First-principles data

With DFT (PBEsol), we obtain for NiMoTi2Si4 (space group No. 6) a DOS within ~0.4 eV of EF of 0.458 states/eV per atom.

With DFT (PBEsol), we obtain for the WC-type vanadium mononitride (11-20) surface (space group No. 187) (9.5 Å film) a mean nearest-neighbour distance of 1.988 angstrom, a slab thickness d between the centres of the outermost atoms of 7.931 angstrom and a min. internuclear distance of 1.889 angstrom.

With PET-MAD-S 1.6 (machine-learned potential), we obtain for a (0001)-oriented surface of GeSb2Te4 (GST-124) (space group No. 166) (12.9 Å film) a surface energy σ of 0.41 J/m².

Calculations on the ordered Ca0.5Sr0.5O2 (100) surface (space group No. 97) (4.9 Å film) with DFT (PBEsol) yield a computed direct band gap of 2.443 eV.

Calculations on a sheet of WMoS3Se (space group Cm) (3 layers) with DFT (PBEsol) (remark: doubtful) yield an IP of 5.64 eV.

With DFT (PBE), we obtain for GeSi2N4 (space group No. 122) a volume of 10.5 Å^3/atom.

With r2SCAN meta-GGA, we obtain for the neutral carbon interstitial (C_i) in β-molybdenum digermanide (27-atom cell) a DOS within ~0.4 eV of EF of 0.238 states/eV per atom.

Measurements on undoped CeO2 (fluorite, Fm-3m) find a band gap of 3.2 eV (single crystal, UV-visible absorption). Calculations on Zr substituting for Ce in ceria (CeO2) (space group Fm-3m) (1 in 8) with TPSS yield a computed largest gap near EF of 1.866 eV and a computed ε(lowest unoccupied) − ε(highest occupied) of 1.866 eV.